Simulation summary

- Cr2AgS4 (I41/amd): rMS-RPBEl density of states within about 0.4 eV of the Fermi energy 0.369 states/eV per atom, spin polarization near the Fermi level 63.73 %, largest local spin magnetic moment μ_spin 2.866 Bohr magnetons
- Ga5As4Sb (I-4), Zn substituting for Ga (next to 4 As), 1 in 20: DFT-HSE06 computed largest gap near EF 1.101 eV, computed HOMO-LUMO gap 0.000 eV
- 2H-molybdenum(IV) selenide, substitutional vanadium on the Mo site, 25% V-doped: LDA+U total magnetization of the cell 0.975 Bohr magnetons, largest local spin magnetic moment μ_spin 1.114 Bohr magnetons
- Ta2RuSi2 (#12), (1 0 0) face, film thickness 8.6 Å: DFT-r2SCAN work function Φ 4.21 eV
- AlOCl (aluminum oxide chloride) (#29), two-dimensional crystal, N = 2 layers: HSE06+D3 computed VBM–CBM gap 5.77 eV
- BaCu2O2 (#141), Pb_Cu center, substitution level 1/12: r2SCAN+rVV10 substitution energy E_sub 1.13 eV
- Fe3Sn7 (#229), neutral V_Fe center, in the tin-rich limit, using a cell of 40 atoms: optB88-vdW (remark: doubtful: it includes the strain energy of another functional's geometry) defect formation enthalpy ΔHf 0.47 eV
- KYRuH6 (#216), neutral Y_Ru center, supercell of 72 atoms: DFT-r2SCAN (remark: doubtful: two programs disagree under PBEsol) largest local spin magnetic moment μ_spin 0.149 Bohr magnetons
- cubic perovskite lanthanum aluminum oxide: DFT-HSE06 computed VBM–CBM gap 4.89 eV [observed: LaAlO3 (R-3c): band gap 5.6 eV (single crystal, optical measurement)]
- ZrV6Mn2 (C2/m): DFT-PBEsol mean atomic volume 13.2 Å³ per atom
- PbZrO3 (lead zirconium oxide) (#55), Sn_Pb center (8-fold site), substitution level 1/8: DFT-HSE06 substitution energy E_sub 0.20 eV
- Hf3Zr2S8Te2 (Cm), sheet, 1 layer: HSE12 electron affinity χ 4.80 eV